Computed values

| Formula | Space group | Case | Method | Remark | Result | observed |
|---|---|---|---|---|---|---|
| La1 Rh4 Sc5 | P4/mmm | (101) face, 12.6 Å film | PBEsol | - | surface energy γ 1.9 J/m^2 | - |
| O4 Sn2 Ti1 | P42/mbc | Sn-site As (AsSn), 1 in 8 | r2SCAN+rVV10 | doubtful | maximum local spin moment 0.277 Bohr magnetons | - |
| lithium carbonate (Li2CO3) | P63/mmc | - | SevenNet-l3i5+D3(BJ) (machine-learned potential) | - | mean atomic volume 9 Å³/atom | Li2CO3 (C2/c): volume = 9.74 Å³/atom (diffraction) |
| La2 Pd6 Sn1 | P-3m1 | (10-10) face, 9.9 Å film | PBEsol | doubtful | DOS within ~0.2 eV of EF 0.586 states/eV per atom | - |